Computed values

According to r2SCAN+D4, the (001) Hf2Bi surface [I4/mmm] has a surface energy per unit area of 0.75 J m-2.
According to r²SCAN, B1 LuSe has a volume per atom of 22.2 Å^3/atom. As measured, it has a volume of 21.67 Å³/atom (diffraction).
At the r²SCAN level, CaB2C6 [Amm2] shows a shear modulus of 85 GPa and a tensile modulus of 212 GPa.
According to r²SCAN, the (110) CaLaAlO4 surface [I4mm] has an E_vac − E_VBM of 5.72 eV.
At the r²SCAN level, the (111) Y3ZnIn2 surface [P4/mmm] shows a WF of 3.43 eV.
According to HSE, CaCr3O(PO4)3 [P2_1/m] has a ΔHf of -2.50 eV/atom.
At the AFQMC on cohesion (against r2SCAN) level, Ba2MgSeO6 [Fm-3m] shows an AFQMC correction to the cohesive energy of -0.01 eV/atom.
According to r²SCAN, Ta4Fe4Si7 [I4/mmm] has a ΔHf of -0.47 eV/atom.
At the r2SCAN+DMFT at 600 K with a fixed double counting, paramagnetic level, TiGa6 [P6_3/mmc] shows a DMFT bandgap Eg in the PM phase of 0.0 eV, a ratio of the DMFT effective mass to the band mass of 1.06, a DMFT electronic specific heat coefficient per formula unit of 8.2 mJ/(mol K²), a largest instantaneous local magnetic moment along one axis from DMFT of 1.61 Bohr magnetons and a maximum persistent local moment μ_loc (one Cartesian component, paramagnetic DMFT) of 0.09 Bohr magnetons.
According to r²SCAN, CuZn2AlS4 [I-42m] has a shear modulus of 37 GPa and a tensile modulus of 96 GPa.
According to r²SCAN, the (131) LiBa2Fe2N3 surface [C2/c] has an E_vac − E_VBM of 2.66 eV.
According to r²SCAN, the (211) surface of ThAu2In [Fm-3m] has a surface energy per unit area of 1.04 J m-2.
According to the RPA on formation and cohesion (on r2SCAN's orbitals), Hf6CoGa2 [P-62m] (remark: from ferromagnetic hcp Co) has a ΔEf^RPA of -0.36 eV/atom.
At the HSE level, half-Heusler ZrPtPb shows a computed E_gap of 1.10 eV.
At the r²SCAN level, Al4CO4 [Cmc21] shows a shear modulus of 73 GPa and a tensile modulus of 186 GPa.
According to HSE, AgBi5S8 [C2/m] has a total magnetic moment per atom of 0.00 μ_B/atom.